Calculations on ordered CaIn0.5Ga0.5N (P4mm) (at 9 GPa) with vdW-DF3-opt1 yield a density of states N(E) averaged over approximately E_F ± 0.2 eV of 0.136 states/eV per atom. Calculations on Ti3Cu4Si2 (P-62m) with HSE12s yield a computed E_gap of 0.00 eV. Calculations on ordered AlP0.5Sb0.5 (C2/m) (on the lattice of Ga2PSb) with DFT-r2SCAN yield a density of states N(E) averaged over approximately E_F ± 0.2 eV of 0.343 states/eV per atom and an avg. Fermi velocity v_F of 9.037 10⁵ m/s. Calculations on HgCd2LaSi (I4mm) with DFT-r2SCAN yield a min. optical phonon freq. at Γ (imag. as negative) of 52.02 cm⁻¹. Calculations on TiAuZn (P4mm) with PET-OMat-S (machine-learned potential) yield a Hill-averaged shear modulus G_H of 41.63 GPa, an E_VRH of 111.1 GPa, a second-order elastic constant C11 of 138.7 GPa, a second-order elastic constant C12 of 96.98 GPa, a second-order elastic constant C13 of 97.24 GPa and a second-order elastic constant C33 of 147.7 GPa. With PET-OMAD-S (machine-learned potential), we obtain for AlZnMg (F-43m) a formation energy per atom of 0.03 eV atom⁻¹. Calculations on AlB4N5 (I-4m2) (+2% uniaxial strain along [110]) with evGW0@r2SCAN yield a computed minimum direct band gap of 5.223 eV. Experiment gives unstrained GaCo (Pm-3m) a volume of 11.92 Å³/atom (diffraction). With DFT-r2SCAN, we obtain for CsCl-type GaCo (-1% uniaxial strain along [001]) an atomic volume of 11.5 A^3/atom. With r2SCAN+D3(BJ), we obtain for InYKCsCl6 (R3) a CBM effective mass of 1.08 m_e. Calculations on chalcopyrite AgAlS2 (I-42d) (+2.4% biaxial strain in the (001) plane) with DFT-PBEsol (remark: without LO-TO splitting) yield an ω_max(Γ) of 430 cm⁻¹. Calculations on Ga2CuLiSe2S2 (C2) (-2.4% biaxial strain in the (010) plane) with DFT-HSE06 yield a min. optical phonon freq. at Γ (imag. as negative) of 74.65 cm⁻¹. Calculations on RbKPdBr4 (Pmmm) with DD-r2SCANH yield a computed E_gap of 4.52 eV. As measured, unstrained FeNi3 (Pm-3m) has a volume of 11.14 Å³/atom (diffraction). With DFT-PBEsol, we obtain for L12 FeNi3 (Pm-3m) (-1.2% biaxial strain in the (001) plane) an atomic volume of 10.5 A^3/atom. With B1WC, we obtain for Ga3NP2 (Imm2) (-0.8% biaxial strain in the (001) plane) a computed E_gap of 1.16 eV. Calculations on HgAg2SiS3Se (Cm) with SevenNet-0 (machine-learned potential) yield an atomic volume of 24.0 A^3/atom. Calculations on Al2Ru (I4/mmm) with DFT (LDA) yield an atomic volume of 13.4 A^3/atom.